Simulation summary

germanium diselenide, (110)-cut slab, roughly 7 angstroms thick by RPBE+D3 => calculated electronic band gap 0.00 eV
rhombohedral bismuth selenide (R-3m), atomically thin sheet, thickness of 3 layers by rSCAN => calculated electronic band gap 0.72 eV [measured: Bi2Se3 (tetradymite-type, 2 quintuple layers, R-3m): optical gap 0.8 eV (few layers, film, 2 layers, optical absorption)]
Cu2SnS3 (Cc), (010) surface, 11.4 Å film by HSE06 => calculated electronic band gap 0.97 eV
Ca1 F4 Mg1 (Cmmm) by HSE06@PBE => calculated electronic band gap 8.87 eV
rock-salt SnSe (Fm-3m) by HSE06 (remark: doubtful: the step to a band edge, which was taken from another method's bands, may not hold here) => calculated electronic band gap 0.00 eV [measured: SnSe (orthorhombic Pnma layered): band gap 0.83 eV (295 K, near-infrared absorption spectroscopy)]
Ni1 O3 P1 (C2/m) by HSEsol (remark: not the ground state; doubtful: the step to a band edge, which was taken from another method's bands, may not hold here) => calculated electronic band gap 3.26 eV
MgO (Fm-3m), (110) surface, 6.0 Å film by PBEsol => calculated electronic band gap 2.01 eV [measured: bulk MgO (Fm-3m): band gap 7.77 eV (reflectance)]
Ge7 Si1 (P-43m) by r2SCAN => calculated electronic band gap 0.49 eV
Mn1 O4 Sr2 (I4/mmm), (001) face, film 6.3 angstroms in thickness by AM05 (remark: not the ground state) => calculated electronic band gap 0.00 eV
Ge1 Ru2 Si1 (P21) by HSE06 (remark: doubtful: the step to a band edge, which was taken from another method's bands, may not hold here) => calculated electronic band gap 0.57 eV [measured: RuSi0.5Ge0.5 (alloy, P213): band gap 0.2 eV (electrical transport)]
aluminum monoselenide (C2/m), atomically thin sheet, thickness of 4 layers by PBE0@PBE => calculated electronic band gap 2.68 eV
HfSn2S5Se (Cm) by HSE06@PBE => calculated electronic band gap 1.39 eV
1T-titanium ditelluride by PW91 => calculated electronic band gap 0.00 eV [measured: band gap 0 eV (metallic, no gap)]
lithium metasilicate (Cmc21), (110) face, film 14.0 angstroms in thickness by HSE06@PBE => calculated electronic band gap 5.84 eV
zinc-blende SiGe by PBE => calculated electronic band gap 0.61 eV [measured: Si0.5Ge0.5 (alloy, amorphous): optical gap 1.45 eV (film, hydrogenated a-Si,Ge:H, about 50 at.% Ge, glow discharge, Tauc plot)]
Au1 Cs2 Cu1 O2 (C2/m) by PBEsol+U => calculated electronic band gap 1.51 eV